According to PBE+rVV10L, Cl substituting for Te in PbCdTe2 [R-3m] (1 in 14) has a computed ε(lowest unoccupied) − ε(highest occupied) of 0.000 eV.

According to DFT (PBE), ScAlN2 [Cm] has a crystallographic density D_x of 3.364 g/cc, an average nearest-neighbor distance of 1.950 Å, an a of 5.864 Å, a unit-cell parameter b of 10.11 Å, a c of 4.992 Å and a cell angle beta (conventional cell) of 90.04 °.

At the DFT-LDA level, the neutral V_Pb defect (site 1 of 4) in monoclinic SnPb4S3Te2 [Cm] (supercell size: 30 atoms, reference: pure elements) shows an energy of formation of 1.58 eV.

At the r2SCAN meta-GGA level, the (110) surface of CdSe [Fm-3m] (6.0 Å film) shows a surface energy σ of 0.72 J/m².

At the r2SCAN meta-GGA level, monoclinic CoCu(0 0 1) [P2/m] (12.1-Å-thick slab) (remark: doubtful: it includes the strain energy of another functional's geometry) shows a surface energy σ of 1.82 J/m².

At the DFT (PBE) level, tetragonal CoNiSi4(1 0 1) [P4/mmm] (6.2-Å-thick slab) (remark: doubtful) shows a density of states N(E) averaged over approximately E_F ± 0.2 eV of 0.228 states/eV per atom.

At the SevenNet-l3i5 (machine-learned potential) level, the neutral V_F defect in rhombohedral lanthanum oxide fluoride (supercell size: 24 atoms, reference: pure elements) shows an energy of formation of 6.23 eV.

At the DFT (PBE) level, tetragonal Fe2CoPd(1 1 0) [P4/mmm] (5.8-Å-thick slab) (remark: doubtful: differences from other cells or methods may come from unequal k-meshes, smearings or other settings) shows a maximum atom-resolved spin moment of 3.007 Bohr magnetons.

At the DFT (PBE) level, hexagonal NaBeAs [P63/mmc] shows a computed E_gap of 1.41 eV.

At the WC level, cubic NiAg3(1 1 1) [Pm-3m] (11.3-Å-thick slab) (remark: doubtful) shows a density of states N(E) averaged over approximately E_F ± 0.2 eV of 0.524 states/eV per atom.

At the r2SCAN meta-GGA level, orthorhombic PdSeS(1 0 0) [Pca21] (5.8-Å-thick slab) shows an electron affinity of 4.67 eV.

At the DFT (PBEsol) level, a (11-20) thin film of ScYN2 (~8 Å thick, outermost Sc replaced by Ga) shows a computed E_gap of 1.37 eV.

According to PBE0@PBE, a nanosheet of indium(II) selenide has an electron affinity of 3.12 eV.

At the SevenNet-l3i5 (machine-learned potential) level, orthorhombic ordered Sc0.8In0.2N [Immm] shows a lowest Γ-point phonon frequency excluding acoustic modes (imaginary reported as negative) of 112.8 cm-1.

According to DFT (PBE), monoclinic chromous fluoride [P21/c] has a mean atomic volume of 13.6 Å^3/atom. In experiments on it, the volume is 12.96 Å³/atom (diffraction).

According to PW91, monoclinic CoNiGeSi(1 0 0) [P21] (13.5-Å-thick slab) (remark: doubtful: it includes the strain energy of another functional's geometry) has a surface energy σ of 0.69 J/m².